DFT results

ordered Si0.5Ge0.5 (P3m1, #156) by DFT-PBEsol => atomic volume 21.2 Å³/atom
ordered RbCuTe0.5Se0.5 (Amm2, #38) by DFT (r2SCAN) => atomic volume 35.6 Å³/atom
LuAu2Si2 (I4/mmm) by DFT (LDA) => atomic volume 17.4 Å³/atom
ordered InP0.4As0.6 (I-4m2, #119) by HISS => atomic volume 26.8 Å³/atom
Sc2CCl2 (R-3m, #166) by HSE06+D3(BJ) => atomic volume 17.3 Å³/atom
Ga4PAs3 (Pm) by GFN1-xTB (tight binding) => atomic volume 23.6 Å³/atom
Cd2HgZn3S6 (P3m1, #156), (10-10)-plane biaxial strain: -1% by PET-MAD-S 1.6+D3(BJ) (machine-learned potential) => atomic volume 21.9 Å³/atom
Na5LiCl3Br3 (P1, #1) by DFT (r2SCAN) => atomic volume 30.2 Å³/atom
LuCuCd (P63/mmc) by r2SCAN+SOC => atomic volume 19.8 Å³/atom
Ba2CaO3 (Immm, #71) by PBEsol+D3(BJ) => atomic volume 17.9 Å³/atom
ordered Hg0.25Zn0.75Se0.5Te0.5 (R3m, #160), uniaxially strained by +1% along [1-100] by CAM-B3LYP+SOC => atomic volume 27.7 Å³/atom
Y2CBr2 (R-3m, #166) by PET-OMat-S+D3(BJ) (machine-learned potential) => atomic volume 23.4 Å³/atom
BeCu2GeSe2S2 (C2, #5) by r2SCAN+rVV10 => atomic volume 18.4 Å³/atom
cubic Hf3N4 (I-43d) by PET-OMat-S (machine-learned potential) => atomic volume 10.8 Å³/atom; vs experimental value: volume = 10.75 Å³/atom (diffraction)
HfSc5Ru4Ga2 (I4/mmm, #139) by r2SCAN+D3(BJ) => atomic volume 16.9 Å³/atom
ordered In0.6Al0.4Sb0.4As0.6 (R3m, #160) by hybrid DFT (HSE06) => atomic volume 28.7 Å³/atom